Calculated properties

1. GaCuLa2Si (space group Imm2): DFT-r2SCAN (remark: the magnetic order is undecided) max. atomic moment 0.15 μB, magnetization 0.09 T, Fermi-level spin polarization magnitude 21 %, energy gain of the FM state over the most stable alternative spin configuration 10 meV per magnetic atom
2. AlCoFeSi (space group F-43m): DFT-r2SCAN max. atomic moment 0.65 μB, magnetization 0.00 T, Fermi-level spin polarization magnitude 0.0 %, energy gain of the FM state over the most stable alternative spin configuration -19 meV per magnetic atom
3. TaCeC2 (space group Pmmn): DFT-r2SCAN (remark: the magnetic order is undecided) max. atomic moment 0.57 μB, magnetization 0.13 T, Fermi-level spin polarization magnitude 70 %
4. ZrSc (space group P4/mmm): DFT-r2SCAN max. atomic moment 0.24 μB, magnetization 0.00 T, Fermi-level spin polarization magnitude 0.0 %, energy gain of the FM state over the most stable alternative spin configuration -9 meV per magnetic atom
5. Ni2Ho2Sm (space group C2/m): DFT-r2SCAN (remark: 4f moments left out) max. atomic moment 0.04 μB, magnetization 0.03 T, Fermi-level spin polarization magnitude 11 %, energy gain of the FM state over the most stable alternative spin configuration 5 meV per magnetic atom
6. V2NiS4 (space group C2/m): DFT-r2SCAN max. atomic moment 1.57 μB, magnetization 0.21 T, Fermi-level spin polarization magnitude 100 %, energy gain of the FM state over the most stable alternative spin configuration -61 meV per magnetic atom
7. SnFeSr2O6 (space group P4/mmm): r2SCAN+U (remark: the magnetic order is undecided) max. atomic moment 3.47 μB, magnetization 0.00 T, Fermi-level spin polarization magnitude 0.0 %, energy gain of the FM state over the most stable alternative spin configuration -3 meV per magnetic atom
8. CeB2C2 (space group P4/mbm): r2SCAN+rVV10 max. atomic moment 0.79 μB, magnetization 0.20 T, Fermi-level spin polarization magnitude 60 %, energy gain of the FM state over the most stable alternative spin configuration -7 meV per magnetic atom [lab value: ordered moment = 1.5 μB (for Ce, 4.7 K, neutron powder diffraction)]
9. CuPtCo2 (space group R-3m): DFT-r2SCAN (remark: the magnetic order is undecided) max. atomic moment 2.07 μB, magnetization 0.98 T, Fermi-level spin polarization magnitude 46 %
10. BiAgEu (space group P63/mmc): r2SCAN+rVV10 max. atomic moment 6.92 μB, magnetization 0.98 T, Fermi-level spin polarization magnitude 96 %, energy gain of the FM state over the most stable alternative spin configuration 9 meV per magnetic atom
11. Ti2YSi (space group Cmcm): DFT-r2SCAN max. atomic moment 0.14 μB, magnetization 0.05 T, Fermi-level spin polarization magnitude 17 %, energy gain of the FM state over the most stable alternative spin configuration 27 meV per magnetic atom
12. Ni4SmSb (space group Cmmm): DFT-r2SCAN (remark: 4f moments left out; the magnetic order is undecided) max. atomic moment 0.14 μB, magnetization 0.06 T, Fermi-level spin polarization magnitude 4 %, energy gain of the FM state over the most stable alternative spin configuration 0.0 meV per magnetic atom
13. Be3La2Si (space group P6/mmm): DFT-r2SCAN max. atomic moment 0.29 μB, magnetization 0.18 T, Fermi-level spin polarization magnitude 17 %, energy gain of the FM state over the most stable alternative spin configuration 41 meV per magnetic atom
14. Fe12HgO13Cl12 (space group P21/m): r2SCAN+U+rVV10 max. atomic moment 3.91 μB, magnetization 0.00 T, energy gain of the FM state over the most stable alternative spin configuration -110 meV per magnetic atom